ScIn$_2$AlN$_4$ (space group Pmm2) by SevenNet-0 (machine-learned potential) (remark: without LO-TO splitting) → top optical phonon 578 cm-1
AgAlO2 (space group P63/mmc), -1% biaxial strain in the (0001) plane by PBEsol (remark: without LO-TO splitting) → top optical phonon 795 cm-1; vs measured: unstrained AgAlO2 (3-layer polytype, R-3m): highest zone-centre phonon = 711 cm⁻¹ (powder, Raman)
tristrontium dibismuthide (space group R$\bar{3}$) by PET-OMat-S (machine-learned potential) (remark: without LO-TO splitting) → top optical phonon 131 cm-1
calcium oxide (space group P6$_3$/mmc) by r2SCAN (remark: without LO-TO splitting) → top optical phonon 535 cm-1; vs measured: CaO (Fm-3m): highest zone-centre phonon = 311 cm⁻¹
ordered InP$_{0.8}$Sb$_{0.2}$ (space group Imm2) by PBEsol (remark: without LO-TO splitting) → top optical phonon 327 cm-1
CaZnSi2N4 (space group I-4) by r2SCAN+D4 (remark: without LO-TO splitting) → top optical phonon 918 cm-1
TiZnBi (space group I4/mmm), +1.8% [110]/[001] shear strain by HSE06 (remark: without LO-TO splitting) → top optical phonon 273 cm-1
ordered ZnS$_{0.25}$Se$_{0.75}$ (space group P3m1) by PBEsol (remark: without LO-TO splitting) → top optical phonon 314 cm-1
Sr$_2$Cu$_2$CdO$_2$Se$_2$ (space group I4/mmm), with the lattice vectors of Sr$_2$Cu$_2$ZnO$_2$Se$_2$ by PBEsol (remark: without LO-TO splitting) → top optical phonon 793 cm-1
Y2Sc2GaN5 (space group Immm) by PET-OMAD-S (machine-learned potential) (remark: without LO-TO splitting) → top optical phonon 649 cm-1
Ge$_2$Si (space group I4/mcm) by SevenNet-l3i5 (machine-learned potential) (remark: without LO-TO splitting) → top optical phonon 164 cm-1
TiMoGe (space group I4/mmm) by MACE-MPA-0 (machine-learned potential) (remark: without LO-TO splitting) → top optical phonon 244 cm-1
In3GaSe3S (space group Cm) by SevenNet-0+D3(BJ) (machine-learned potential) (remark: without LO-TO splitting) → top optical phonon 268 cm-1
ordered PtIn$_{0.2}$Al$_{0.8}$ (space group P4/mmm) by HSE06 (remark: without LO-TO splitting) → top optical phonon 364 cm-1
epsilon-indium monoselenide by vdW-DF2 (remark: without LO-TO splitting) → top optical phonon 195 cm-1; vs measured: highest zone-centre phonon = 226 cm⁻¹ (Raman scattering)
In$_4$HgSeTe$_2$ (space group P2/m), at 1 GPa by r2SCAN (remark: without LO-TO splitting) → top optical phonon 126 cm-1